Ge replacing As (Ge_As) (next to 4 Al) in monoclinic Ga3Al2As3Sb2 (C2) (1/9 substitution) was studied in PBEsol, where its calculated widest band gap in the vicinity of the Fermi level equals 0.248 eV and its calculated HOMO-LUMO energy gap ΔE_HL equals 0.000 eV.
chalcopyrite copper thiogallate was studied in LDA, where its calculated widest band gap in the vicinity of the Fermi level equals 0.654 eV and its calculated HOMO-LUMO energy gap ΔE_HL equals 0.654 eV. When it is measured, the band gap is 2.43 eV (chalcopyrite, direct).
Within LC-ωPBE, O replacing S (O_S) (next to 1 Ga, 1 Mg and 2 Sc) in orthorhombic MgScGaS4 (Imma) (1/16 substitution) is found to have a calculated widest band gap in the vicinity of the Fermi level of 6.290 eV and a calculated HOMO-LUMO energy gap ΔE_HL of 6.290 eV.
Sb replacing Ge (Sb_Ge) in cubic inverse perovskite Ca3GeO (1/8 substitution) was studied in HSE06, where its calculated widest band gap in the vicinity of the Fermi level equals 0.511 eV and its calculated HOMO-LUMO energy gap ΔE_HL equals 0.000 eV. Experiment gives Ca3GeO (Imma) an optical gap of 0.8 eV (from a Tauc plot for a direct gap, at room temperature, by diffuse reflectance, on a pressed powder).
The neutral I vacancy (V_I) in tetragonal Cs2TeI4 (I4/mmm) (28-atom supercell) was studied in HSE06, where its calculated widest band gap in the vicinity of the Fermi level equals 1.517 eV, its calculated HOMO-LUMO energy gap ΔE_HL equals 1.517 eV, its total magnetization of the cell equals 1 Bohr magnetons and its largest local spin magnetic moment μ_spin equals 0.472 Bohr magnetons.
Zn replacing Cd (Zn_Cd) in rhombohedral MgCdHg2Te4 (R3m) (1/4 substitution) was studied in r2SCAN+rVV10, where its calculated widest band gap in the vicinity of the Fermi level equals 0.380 eV and its calculated HOMO-LUMO energy gap ΔE_HL equals 0.380 eV.
monoclinic YClBr2 (C2/m) was studied in GW (G₀W₀@r2SCAN), where its calculated widest band gap in the vicinity of the Fermi level equals 6.474 eV and its calculated HOMO-LUMO energy gap ΔE_HL equals 6.474 eV.
Within HSE06, trigonal Sn3Ge2Si7 (P3m1) is found to have a calculated widest band gap in the vicinity of the Fermi level of 0.700 eV and a calculated HOMO-LUMO energy gap ΔE_HL of 0.700 eV.
Within r2SCAN+SOC, orthorhombic Zn3Se2Te (C222) is found to have a calculated widest band gap in the vicinity of the Fermi level of 1.409 eV and a calculated HOMO-LUMO energy gap ΔE_HL of 1.409 eV.
F replacing O (F_O) in trigonal MnPbTeO6 (P312) (doped with 2.78% fluorine) was studied in HSE06 (remark: not the ground state), where its calculated widest band gap in the vicinity of the Fermi level equals 2.361 eV, its calculated HOMO-LUMO energy gap ΔE_HL equals 2.361 eV, its total magnetization of the cell equals 19 Bohr magnetons and its largest local spin magnetic moment μ_spin equals 3.467 Bohr magnetons.
Within DD-r2SCANH, the neutral O vacancy (V_O) (site 3 of 8) in monoclinic SrCa3Sn4O12 (Pm) (40-atom supercell) is found to have a calculated widest band gap in the vicinity of the Fermi level of 2.946 eV and a calculated HOMO-LUMO energy gap ΔE_HL of 2.946 eV.
I substituting for S in RbTlS (P3m1) (1 in 9) was studied in PBEsol, where its calculated widest band gap in the vicinity of the Fermi level equals 1.391 eV and its calculated HOMO-LUMO energy gap ΔE_HL equals 0.000 eV.
Neutral interstitial Se (Se_i) in triclinic HgZn3SSe3 (P1) (32-atom supercell) was studied in TPSSh, where its calculated widest band gap in the vicinity of the Fermi level equals 1.276 eV and its calculated HOMO-LUMO energy gap ΔE_HL equals 1.276 eV.
Within r2SCAN+D3(BJ)-ATM, Si replacing P (Si_P) in orthorhombic LaPS (Pnma) (doped with 6.25% silicon) is found to have a calculated widest band gap in the vicinity of the Fermi level of 0.272 eV and a calculated HOMO-LUMO energy gap ΔE_HL of 0.272 eV.
Within DD-r2SCANH, Si substituting for Tl (6-fold site) in Nb2Tl5S4Cl9 (Immm) (1 in 10) is found to have a calculated widest band gap in the vicinity of the Fermi level of 2.331 eV, a calculated HOMO-LUMO energy gap ΔE_HL of 2.331 eV, a total magnetization of the cell of 1 Bohr magnetons and a largest local spin magnetic moment μ_spin of 0.247 Bohr magnetons.
Within PBEsol, neutral interstitial Mn (Mn_i) in trigonal Cs2SrMnBr6 (P-3m1) (30-atom supercell) is found to have a calculated widest band gap in the vicinity of the Fermi level of 0.464 eV and a calculated HOMO-LUMO energy gap ΔE_HL of 0.080 eV.